Computed values

Q: What does r²SCAN give for MgZnO2 (space group C2/m)?
A: The shortest Zn nearest-neighbour distance is 2.114 angstrom and the longest Zn bond length in the first coordination shell is 2.134 angstrom.

Q: What does rSCAN give for rhombohedral RbGeI3 (space group R3m) (remark: doubtful: the k-mesh, or the interpolation on it, may be too coarse)?
A: The directional harmonic mean hole mass ⟨1/m_h*⟩⁻¹ is 0.045 m_e.

Task: estimate the GGA-PBEsol result for Ag2CuAl (space group I-4m2).
Answer: lattice parameter along the a axis 3.854 angstrom, c 7.976 angstrom, density 8.584 g/cm3 and mean nearest-neighbour distance 2.725 angstrom

Task: estimate the r²SCAN result for tetragonal CsK2MnF7 (space group P4/mbm).
Answer: maximum site-projected spin moment 2.820 μB

Task: estimate the HSE06@PBE result for rhombohedral AsIn3O6 (space group R3).
Answer: computed electronic band gap 2.76 eV

Task: estimate the PET-OMat-S (machine-learned potential) result for monoclinic Ce3ZrO8 (space group C2/c) (biaxial ε_∥ = +3.6%, (010) plane).
Answer: average volume per atom 14.0 Å^3/atom

Task: estimate the r²SCAN result for orthorhombic TiIr2NbO8 (space group Cmmm) (at 12 gigapascals).
Answer: longest Ti bond length in the first coordination shell 1.971 angstrom and (V − V_0)/V_0 -4.059 %

Task: estimate the GGA-PBEsol result for Sr2RhO4 (space group I4/mmm) (at 10 GPa).
Answer: (V − V_0)/V_0 -6.003 %

Task: estimate the PET-OMat-S (machine-learned potential) result for ZrPtSi2 (space group Pmn21).
Answer: average volume per atom 15.9 Å^3/atom

Task: estimate the PET-OMat-S (machine-learned potential) result for monoclinic ordered BaAl2As0.5P1.5 (space group P21) (under uniaxial strain of -1.5% in the [100] direction, other dimensions fixed).
Answer: strain-induced change in total energy 1.659 meV atom⁻¹ and uniaxial stress (tension positive) -1.387 GPa

Task: estimate the RPBE result for Rb2SbBr6 (space group Fm-3m) (-3% biaxial strain in the (001) plane).
Answer: density of electronic states g(E) within roughly 0.2 eV on either side of the Fermi level 0.312 states/eV per atom

Task: estimate the GGA-PBEsol result for rock-salt LaP (space group Fm-3m).
Answer: bulk modulus B 79 GPa
As measured, LaP (Fm-3m) has a bulk modulus of 67 GPa.

Q: What does AM05 give for monoclinic Hf3Ge2SiN8 (space group Pm)?
A: The electron effective mass is 0.43 m_e.

Task: estimate the PET-OMAD-S (machine-learned potential) result for monoclinic In3GaN3Sb (space group Pm).
Answer: softest optical mode frequency at q = 0 (negative if unstable) 61.69 cm⁻¹

Task: estimate the PBE+U result for orthorhombic Rb2FeSi2O6 (space group C2221).
Answer: ΔH_f -2.67 eV/atom

Q: What does r²SCAN give for trigonal TiO2 (space group P3221) (biaxial ε_∥ = -2.4%, (11-20) plane) (remark: doubtful)?
A: The electron effective mass is 1.51 m_e.
Measurements on unstrained TiO2 (anatase, I41/amd) find an electron mass of 1 m_e (smallest effective mass, slightly oxygen-deficient).

Q: What does LDA give for monoclinic BiSbTe3 (space group C2/m) (remark: doubtful)?
A: The density of electronic states g(E) within roughly 0.2 eV on either side of the Fermi level is 0.045 states/eV per atom.

Q: What does GGA-PBE give for tetragonal LuCr4Ge2 (space group P42/mnm)?
A: The maximum site-projected spin moment is 0.000 μB.

Q: What does PBE+D3(BJ) give for rhombohedral Sb2Te3 (space group R-3m) (biaxial ε_∥ = -0.5%, (0001) plane)?
A: The strain-induced change in total energy is 0.368 meV atom⁻¹ and the mean in-plane normal stress in the tension-positive convention is -0.371 GPa.

Q: What does GGA-PBE give for chalcopyrite BeSiN2?
A: The average volume per atom is 8.5 Å^3/atom.
When BeSiN2 (Pna21) is measured, the volume is 8.36 Å³/atom (diffraction).

Task: estimate the HSE03 result for rhombohedral ordered Si0.5Ge0.5 (space group R-3m) (+1% strain applied along the [11-20] axis).
Answer: computed electronic band gap 0.80 eV
When Si0.5Ge0.5 (alloy, amorphous) is measured, the optical gap is 1.45 eV (film, hydrogenated a-Si,Ge:H, about 50 at.% Ge, glow discharge, Tauc plot).

Q: What does SevenNet-l3i5+D3(BJ) (machine-learned potential) give for rhombohedral PbIn2ZrO6 (space group R32)?
A: The softest optical mode frequency at q = 0 (negative if unstable) is -248.7 cm⁻¹.

Task: estimate the Stillinger-Weber (force field) result for monoclinic ordered CdSe0.25Te0.75 (space group Cm) (biaxial ε_∥ = +1.2%, (100) plane).
Answer: strain-induced change in total energy 2.508 meV atom⁻¹ and mean in-plane normal stress in the tension-positive convention 1.033 GPa

Q: What does PBE+D3 give for hexagonal ordered AlSe0.5S0.5 (space group P-6m2) (remark: without LO-TO splitting)?
A: The maximum zone-center phonon frequency (no LO-TO splitting) is 482 cm⁻¹.